First-principles data

According to PBE, Mg3ZnO4 (space group Pm-3m) (uniaxial strain ∥ [111]: -1.2%) has a calculated band gap Eg of 2.37 eV.

At the LDA level, MgCuO2 (space group P-6m2) (+1% biaxial strain parallel to (0001)) shows a calculated band gap Eg of 0.00 eV.

According to HSE06, AlScO3 (space group P3m1) has a calculated band gap Eg of 5.28 eV.

According to GW (G0W0 from PBE), cubic CaTiO3 (space group Pm-3m) (at 6 GPa) has a calculated band gap Eg of 3.48 eV. Experimentally, CaTiO3 (Pnma) at ambient pressure has a band gap of 3.6 eV (approximate).

According to PBE, Pb2TiSiO6 (space group P4/mmm) has a calculated band gap Eg of 0.96 eV.

According to GW (G0W0 from PBE), Al4P3As (space group Amm2) has a calculated band gap Eg of 2.07 eV.

According to GW (G0W0 from PBE), CaZnF4 (space group P4/mmm) has a calculated band gap Eg of 7.18 eV.

According to RPBE, MnCoPd3Fe3 (space group Pmm2) has a calculated band gap Eg of 0.00 eV.

According to LDA, Al2SSe2 (space group P3m1) (at 3 GPa) (remark: doubtful: the gap is so narrow that the bands may be crossed or inverted) has a calculated band gap Eg of 0.14 eV.

At the HSE06@PBE level, KTlTeI6 (space group P42/mmc) (at 3 GPa) shows a calculated band gap Eg of 1.03 eV.

According to PBE0@PBE, CdZn5O6 (space group P3m1) has a calculated band gap Eg of 2.46 eV.

According to PBE, an ultrathin sheet of WRe2S3Se3 (biaxial in-plane strain ε = +2%) has a calculated band gap Eg of 0.36 eV.

According to GW (G0W0 from PBE), Ga2PAs (space group P3m1) has a calculated band gap Eg of 1.46 eV. In the lab, Ga2PAs (alloy, F-43m) shows a band gap of 2.0 eV (300 K).

According to r2SCAN+D3(BJ), TiPtSe4 (space group P2/m) (remark: doubtful: the gap is so narrow that the bands may be crossed or inverted) has a calculated band gap Eg of 0.10 eV.

At the PBEsol level, NiAl6 (space group Cmcm) shows a calculated band gap Eg of 0.00 eV.

According to PBE, ScAlN2 (space group P3m1) (at 3 GPa) has a calculated band gap Eg of 3.26 eV.